Computed values

GGA-PBEsol gives Pt₂In in P6₃/mmc ((0001) in-plane biaxial strain of -1%) a mean atomic volume of 16 A^3/atom. rev-vdW-DF2 gives NbW₃Se₇Te in P3m1 a mean atomic volume of 21 A^3/atom. GGA-PBEsol predicts that Co₂NiMoO₆ in R3 has a mean atomic volume of 9 A^3/atom. LAK gives AgSc₂CSn in P4/mmm a mean atomic volume of 19 A^3/atom. BLYP gives zincblende MgTe a mean atomic volume of 36 A^3/atom. Experiment gives MgTe (P63mc) a volume of 32.42 Å³/atom (diffraction). r²SCAN0 gives Ga₄AlBP₆ in P3m1 a mean atomic volume of 19 A^3/atom. PET-OMat-S+D3(BJ) (machine-learned potential) gives C₁₄H₁₈Au₂Cl₄N₂ in C2/m ((001) in-plane biaxial strain of -0.75%) a mean atomic volume of 11 A^3/atom. Experimentally, unstrained C14H18Au2Cl4N2 (C2/m) has a volume of 11.88 Å³/atom (298 K, diffraction). HSE gives Ba₂Nb₅O₉ in P4/mmm ((001) in-plane biaxial strain of +3%) a mean atomic volume of 14 A^3/atom. When unstrained Ba2Nb5O9 (P4/mmm) is measured, the volume is 13.29 Å³/atom (diffraction). PET-MAD-S 1.6 (machine-learned potential) gives Ba₆MgPbO₂ in Fm-3m ((001) in-plane biaxial strain of +2%) a mean atomic volume of 34 A^3/atom. MACE-MPA-0 (machine-learned potential) gives CrIr₂Zn in P4/mmm a mean atomic volume of 14 A^3/atom. r²SCAN predicts that CoGe2 in Cmce (+1.5% biaxial strain in the (100) plane) has a mean atomic volume of 14 A^3/atom. r²SCAN gives Mg3Be2Se3Te2 in R3m (at 4 GPa) a mean atomic volume of 19 A^3/atom. rVV10 gives C₁₀H₂₄P₂O₄ in C2/m (uniaxial [001] strain of +2%) a mean atomic volume of 9 A^3/atom. MACE-MPA-0 (machine-learned potential) predicts that MgRh₆Pt in C2/m (under 5 GPa) has a mean atomic volume of 14 A^3/atom. r²SCAN gives Ca₂ZnSn₂ in C2/m a mean atomic volume of 26 A^3/atom. HSE06+D3(BJ) predicts that TaS₂ in Pa-3 has a mean atomic volume of 18 A^3/atom. When TaS2 (Fmm2) is measured, the volume is 35.06 Å³/atom (diffraction). PET-OMAD-S (machine-learned potential) predicts that CaMgMo₂N₆ in P1 ((010) in-plane biaxial strain of +1%) has a mean atomic volume of 14 A^3/atom. r²SCAN+rVV10 predicts that WPt2Co in Cmcm (at 4 GPa) (remark: doubtful) has a mean atomic volume of 14 A^3/atom. MACE-MPA-0 (machine-learned potential) predicts that CaPbMo₂O₈ in I-4 has a mean atomic volume of 15 A^3/atom. r²SCAN predicts that Ga7P4As3 in R3m has a mean atomic volume of 21 A^3/atom. PET-MAD-S 1.6+D3(BJ) (machine-learned potential) gives Bi₂S₃ in P2₁/c a mean atomic volume of 26 A^3/atom. In the lab, Bi2S3 (Pnma) shows a volume of 25.36 Å³/atom (diffraction). r²SCAN predicts that Z-phase NbCrN has a mean atomic volume of 11 A^3/atom. In the lab, it shows a volume of 11.36 Å³/atom (diffraction). r²SCAN+rVV10 gives GeSnTe₄ in Cmc2₁ a mean atomic volume of 32 A^3/atom. MACE-MPA-0 (machine-learned potential) gives Cr₆CoRh in P-4m2 a mean atomic volume of 12 A^3/atom.